GGA-PBEsol predicts that Mg₃BN₃ (space group P4/mmm) (under biaxial strain of -1% in the (001) plane) has a lowest Γ-point phonon frequency excluding acoustic modes (imaginary reported as negative) of 144.7 1/cm, a mean κ_lat (T = 300 K) of 18.87 W/m·K, a κ_lat ⊥ c at 300 K of 22.09 W/m·K and an average lattice thermal conductivity of the isotopically pure crystal at 300 K of 19.50 W/m·K.

r²SCAN predicts that HgPbSTe (space group Cm) has a harmonic average of the effective mass of holes over crystal directions of 0.826 m_0.

rVV10 predicts that TiNbSe4 (space group P2/m) (-1% biaxial strain in the (001) plane) has a volume of 22.3 Å³/atom.

mBEEF gives SnAg₂Te₃ (space group Imm2) a DOS near EF (about ±0.2 eV) of 0.119 states/eV per atom.

PET-MAD-S 1.6 (machine-learned potential) gives In₄PBiSb₂ (space group Amm2) a bulk modulus B0 of 44 GPa.

mTASK predicts that GaBiO₃ (space group Cm) has a harmonic average of the effective mass of holes over crystal directions of 1.017 m_0.

rigid-ion Morse (force field) predicts that MgO (space group P3m1) (remark: without LO-TO splitting) has a highest optical phonon frequency at Γ of 699 1/cm. Experiment gives MgO (rocksalt, Fm-3m) a highest zone-centre phonon of 396 cm⁻¹ (single crystal, 300 K, infrared spectroscopic ellipsometry).

TM predicts that Ga₄NP₂Sb (space group P3m1) (ε_[11̄00] = +1%, uniaxial) has a DOS near EF (about ±0.2 eV) of 0.111 states/eV per atom.

MACE-MPA-0 (machine-learned potential) gives Pb₂Ir₄Cu₃ (space group P3̄m1) a volume of 15.7 Å³/atom.

r²SCAN gives ZnCa₄O₅ (space group I4) a calculated electronic band gap of 3.88 eV.

OFR2 gives CdPb₃Se₂Te₂ (space group R3m) a volume of 29.3 Å³/atom.

HSE predicts that V₂Ba₂Se₂OF₂ (space group I4/mmm) (remark: not the ground state) has a magnetic moment of 0.67 μ_B/atom.

GGA-PBEsol gives Al3GaP2As2 (space group Amm2) (-0.8% uniaxial strain along [100]) a lowest Γ-point phonon frequency excluding acoustic modes (imaginary reported as negative) of 71.46 1/cm, a mean electronic dielectric constant ε∞ of 9.590 and a static refractive index n(0) averaged over directions of 3.097.

HSE gives CuSr₂O₃ (space group Immm) (+2.4% (001) biaxial strain, out-of-plane dimension fixed) a calculated electronic band gap of 0.00 eV. In the lab, unstrained CuSr2O3 (single-chain cuprate, Immm) shows a band gap of 1.5 eV.

PET-OMat-S (machine-learned potential) gives AgSr₂ (space group Pnnm) (P = 1 GPa) a lowest Γ-point phonon frequency excluding acoustic modes (imaginary reported as negative) of 40.87 1/cm.

PBEsol+DMFT predicts that IrRuO₄ (space group Cmmm) has a largest paramagnetic-state d-shell local moment at long times of 0.362 Bohr magnetons, a largest equal-time local magnetic moment of any d shell of 1.504 Bohr magnetons and a quasiparticle mass enhancement of 1.267.

r²SCAN predicts that Nb₃TaC₄ (space group Pm3̄m) has a density ρ of 9.394 g/cm³, a mean nearest-neighbour (NN) spacing of 2.239 Å, a lattice parameter along the a axis of 4.477 Å and an avg. NN distance at the Nb site (6 neighbors) of 2.239 Å.

GFN1-xTB (tight binding) gives PdNi₃Si₈ (space group Pm3̄m) a volume of 15.5 Å³/atom.

GGA-PBEsol gives BiSnCdSb (space group I2₁2₁2₁) a calculated electronic band gap of 0.00 eV.

vdW-DF2 gives SnS2 (space group Pnnm) a lowest Γ-point phonon frequency excluding acoustic modes (imaginary reported as negative) of -70.01 1/cm.

GGA-PBEsol predicts that Ru₆TiW (space group P6̄m2) has a bulk modulus B0 of 306 GPa.

rev-vdW-DF2 predicts that Tl₂MgO₂ (space group R3̄m) has a bulk modulus B0 of 43 GPa.

SevenNet-l3i5 (machine-learned potential) predicts that Sc2AuCu (space group Fm-3m) (remark: without LO-TO splitting) has a highest optical phonon frequency at Γ of 215 1/cm.

PET-OMAD-S (machine-learned potential) predicts that SnGe₇ (space group I4̄2m) (remark: without LO-TO splitting) has a highest optical phonon frequency at Γ of 274 1/cm. In experiments on Ge0.875Sn0.125 (alloy, diamond cubic, biaxially strained, Fd-3m), the highest zone-centre phonon is 295 cm⁻¹ (film, 125 K, Raman spectroscopy).

r2SCAN+D3(BJ) gives Sc₂LaBr₃At₆ (space group Cm) a lowest Γ-point phonon frequency excluding acoustic modes (imaginary reported as negative) of 20.22 1/cm.

r²SCAN gives NiAsTe (space group Pmn2₁) (lattice fixed to that of NiAsSe) a mean nearest-neighbour (NN) spacing of 2.345 Å and an avg. NN distance at the Te site (4 neighbors) of 2.510 Å.

optB88-vdW predicts that Pd₃ScMg₂ (space group P4/mmm) (remark: doubtful: it includes the strain energy of another functional's geometry) has a ΔHf of -0.81 eV per atom.

TASK predicts that In₂ZnSe₄ (space group R3m) has a me* of 0.15 m_0.

CHGNet 0.3.0 (machine-learned potential) gives Zn2Cd4SeTe5 (space group P3m1) (+3% biaxial strain in the (0001) plane) (remark: without LO-TO splitting) a highest optical phonon frequency at Γ of 152 1/cm.

HSE predicts that YLu3Sb2Se2 (space group Cm) has a ΔHf of -1.54 eV per atom.

GGA-PBEsol predicts that HfSrO₃ (space group R3̄c) has a ΔHf of -3.42 eV per atom. Measurements on HfSrO3 (Pnma) find a formation enthalpy of -426.26 kcal/mol (298 K).

optB86b-vdW predicts that VGeW (space group I4mm) has a DOS near EF (about ±0.2 eV) of 0.988 states/eV per atom and a Fermi velocity averaged over the Fermi surface of 3.116 10⁵ m/s.